Calculated properties

When ZnGePAs (#160) (1 GPa) is calculated with DFT-r2SCAN, the lowest optical phonon at the zone centre (negative if imaginary) is 69.20 cm⁻¹.
When B-type yttrium oxide (uniaxially strained by +1.5% along [100]) is calculated with DFT-HSE06, the volume is 14 Å³/atom. When unstrained Y2O3 (Ia-3) is measured, the volume is 14.91 Å³/atom (diffraction).